Sn₇Ge₆Si₃ [Pm], neutral Ge on the Si site (site 1 of 3), 32-site supercell | HSE06 hybrid DFT | theoretical E_LUMO − E_HOMO 0.099 eV
TiV₄Cr [C2/m] | SCAN+rVV10 (remark: doubtful: it includes the strain energy of another functional's geometry) | E_form 0.1 eV atom⁻¹
Mg₂BN₂Br, (010) slab, ~10 Å thick, outermost B replaced by P | DFT (PBEsol) | electron affinity 3.0 eV
Y₂TaPd₉ [P4/mmm], neutral B interstitial, 24-site supercell | WC | density of states within about 0.4 eV of the Fermi energy 0.558 states/eV per atom
VMo₂TaS₈ [P-6m2], neutral S vacancy (site 1 of 4), 36-site supercell | rVV10 | density of states within about 0.4 eV of the Fermi energy 0.333 states/eV per atom | spin polarization near EF -15.71 % | M_tot per cell 3.652 μ_B | highest spin moment of any atom 0.800 μ_B
(110) FrInO₂ surface [I-42d], d_slab = 20.2 Å | HSE06 hybrid DFT | nearest-neighbor distance averaged over all atoms 2.278 Å | distance between the top and bottom atomic planes of the slab 18.99 Å | shortest interatomic distance d_min 1.930 Å
Mg2PN3 [Cmc21] | WC | theoretical width of the largest electronic gap close to EF 3.697 eV | theoretical E_LUMO − E_HOMO 3.697 eV; vs experiment: band gap 5.3 eV (powder, N K-edge X-ray emission and absorption spectroscopy)
Mg₂VI₆ [P-1], Cl substituting for I (next to 3 Mg), 1 of 24 replaced | r2SCAN+D3(BJ)-ATM | substitution energy -0.9 eV
Zn₂SeTe [P3m1], neutral Te vacancy (site 3 of 4), relative to the pure elements, supercell of 48 atoms | DFT (PBEsol) | formation energy E_f 3.0 eV
(11-20) iridium surface [R-3m], d_slab = 10.8 Å | DFT (PBEsol) | WF 5.1 eV; vs experiment: Ir (Fm-3m): work function 5.2 eV
MgZn₂O₃ [C222₁] | rigid-ion Morse (force field) | volume per atom 12 Å3/atom
Sc₂Ni₃Zn [P6₃/mmc] | r2SCAN meta-GGA | E_form -0.5 eV atom⁻¹
Ga2BAs2Sb [Imm2] | DFT (PBEsol) | harmonic mean of the directional hole effective masses 0.119 m_0 | isotropic shear modulus μ (Hill approximation) 52.79 GPa | Young's modulus (Voigt–Reuss–Hill average) 129.3 GPa | Poisson's ratio νH in the Hill approximation 0.225 | theoretical Vickers hardness (Hv, empirical model) 7.971 GPa
Sr3CaZn2 [P4mm], (110) surface, 10.9 Å film | SOGGA (remark: doubtful: it includes the strain energy of another functional's geometry) | surface energy σ 0.5 J/m²
W₂ReS₄Se₂ [Cm], freestanding sheet, thickness of 2 layers | r2SCAN meta-GGA | density of states within about 0.2 eV of the Fermi energy 0.485 states/eV per atom
LaY2Pd9 [P4/mmm], Lu substituting for Y, 1 in 4 | r2SCAN meta-GGA | substitution energy -0.1 eV
K₂N₂Cl [C2/m] | OFR2 | theoretical energy gap 0.0 eV
(100) HfNb₂TiO₈ surface [Cmm2], d_slab = 10.1 Å | DFT-LDA (remark: doubtful) | WF 4.6 eV
indium(I) bromide [Cmcm], Pb substituting for In, 1 of 12 replaced | DFT (PBEsol) | lattice parameter a 4.562 Å | length of lattice vector b 12.01 Å | length of lattice vector c 4.410 Å | average nearest-neighbor distance at the 9-coordinate dopant site 3.290 Å | relative change in mean atomic volume -0.205 %
Ag₂CuAl₂ [Fmmm] | N12 | density of states within about 0.4 eV of the Fermi energy 0.346 states/eV per atom
MgSc₆SnN₈ [P-42m], Bi substituting for Sn, 1 of 4 replaced | DFT (PBEsol) | substitution energy 2.3 eV
PtNiAl₂, (110) slab, roughly 8 angstroms thick | HSE06 hybrid DFT | WF 4.9 eV
Bi2Sb4S4Te5 [Cm] | r2SCAN+rVV10 | theoretical Eg (direct) 0.208 eV
(110) RuNi₄ surface [I4/m], d_slab = 7.9 Å | HSE06 hybrid DFT (remark: doubtful: it includes the strain energy of another functional's geometry) | surface energy σ 2.5 J/m²